La-Cu-Ga compound LaCuGa6 [P4/mmm]
functional: HSE03
average volume per atom: 18.9 Å³/atom

LaLiSSe2Sr [Cmcm]
functional: hybrid DFT (HSE06)
average volume per atom: 26.0 Å³/atom

KRb3Pt2H4 [P-4m2], -2.4% uniaxial strain along [100]
functional: AM05
average volume per atom: 26.2 Å³/atom

cubic Rb2Te
functional: mBEEF
average volume per atom: 52.8 Å³/atom

Ti2CoAl3 [R-3m], at 8 GPa
functional: MS-PBEl
average volume per atom: 14.0 Å³/atom

Ti2MoAlN2 [Imm2], at 8 GPa
functional: HISS
remark: doubtful: the cell may not be fully relaxed
average volume per atom: 11.3 Å³/atom

Li4Cu [I4/mmm]
functional: hybrid DFT (HSE06)
average volume per atom: 17.1 Å³/atom

L12 GaPt3 [Pm-3m]
functional: BEEF-vdW
average volume per atom: 15.6 Å³/atom
experimental value: GaPt3 (P4/mbm): volume = 14.76 Å³/atom (diffraction)

PbSe2Sn3Te2 [Fmm2]
functional: optB86b-vdW
average volume per atom: 30.7 Å³/atom

zinc-blende BeS [F-43m], -2% biaxial strain in the (110) plane
functional: DFT (r2SCAN)
average volume per atom: 14.0 Å³/atom

cesium sodium thallium fluoride Cs2NaTlF6 [Fm-3m]
functional: MS2
average volume per atom: 18.3 Å³/atom

Cl4Si [I-42m]
functional: SevenNet-l3i5+D3(BJ) (machine-learned potential)
average volume per atom: 29.4 Å³/atom

lutetium indium niobium oxide LuInNb2O8 [Cm]
functional: SevenNet-l3i5 (machine-learned potential)
average volume per atom: 15.0 Å³/atom

HfZr5N6 [P4/mmm]
functional: hybrid DFT (HSE06)
average volume per atom: 11.8 Å³/atom

VCr3Se3S3 [P1]
functional: DFT-PBEsol
remark: not the ground state
average volume per atom: 17.4 Å³/atom

platinum palladium selenide PtPdSe4 [P21/c], biaxially strained by +4.5% in the (001) plane
functional: optB88-vdW
remark: doubtful: it relaxed to a cell whose proportions differ from the given one's by over 8%
average volume per atom: 21.3 Å³/atom